## SnGe₂N₄ [Pm, No. 6]
optB86b-vdW results
remark: doubtful: it includes the strain energy of another functional's geometry
E_f: 0.07 eV/atom

## ilmenite-type ZnSnO3 [R-3], (0001) surface, 14.3 Å film
PBE results
average nearest-neighbor distance: 2.021 Å
film thickness (nucleus to nucleus): 12.21 Å
shortest interatomic distance: 1.913 Å

## Na₂LaLuO₄ [I-4m2, No. 119]
RPBE results
bulk modulus B0: 87 GPa

## Hf5ZrN6 [P2/m]
SCAN results
density of electronic states g(E) within roughly 0.4 eV on either side of the Fermi level: 0.290 states/eV per atom

## PtCoO2 [R-3m]
PBE+U results
theoretical band gap Eg: 0.00 eV
expt.: band gap = 0 eV (delafossite 3R, metallic, no gap)

## WMoC [P3m1, No. 156]
PET-OMAD-S (machine-learned potential) results
bulk modulus B0: 284 GPa

## W₂S₃Se [Pmn2₁, No. 31], freestanding sheet, 2L
r2SCAN+rVV10 results
remark: doubtful
conduction band minimum below the vacuum level: 4.40 eV

## PtTe [R-3m, No. 166], (10-11) surface, 6.8 Å thick film
PBEsol results
average nearest-neighbor distance: 2.586 Å
film thickness (nucleus to nucleus): 4.923 Å
shortest interatomic distance: 2.547 Å

## Ta₂NbVO₁₀ [Pm, No. 6]
LAK results
remark: doubtful
conduction-band effective mass: 2.14 m0

## TiFeSb, (110) slab, approx. thickness 8 Å, Mn instead of the outermost Ti
PBEsol results
remark: doubtful
average nearest-neighbor distance: 2.336 Å
thickness excluding van der Waals radii: 6.325 Å
shortest interatomic distance between a substituted site and the remainder of the film: 2.262 Å

## Pd3Bi2Se2 [C2/m]
PET-OMAD-S (machine-learned potential) results
E_f: -0.38 eV/atom

## α-magnesium dichloride
PET-OMat-S+D3(BJ) (machine-learned potential) results
E_f: -2.15 eV/atom
expt.: formation enthalpy = -641.3 kJ/mol, or -2.216 eV/atom (chlormagnesite, 298.15 K)